First-principles data

Compound; Space group; Case; Method; Result; measured
monoclinic Pb2Tl2S3; No. 12; -2% (001) biaxial strain; HSE06 hybrid DFT; computed bandgap 0.59 eV; -
orthorhombic MgCrO4 (magnesium chromate); No. 63; -; r2SCAN meta-GGA; "G_Hill 48.10 GPa; Young's modulus (Voigt–Reuss–Hill average) 118.3 GPa; ν (Hill average) 0.230; aggregate compressional wave velocity V_P 6.525 km/s; transverse wave speed c_T in a polycrystalline solid 3.865 km/s; θ_D from the mean sound velocity 555.8 K"; -
cubic GaIrTiMg; No. 216; using the MgTiIrAl cell parameters; SCAN+rVV10; computed bandgap 1.23 eV; -
monoclinic ScOBr (scandium oxybromide); No. 12; -; vdW-DF2; mean atomic volume 21.3 Å3/atom; ScOBr (Pmmn): volume = 20.36 Å³/atom (293 K, diffraction)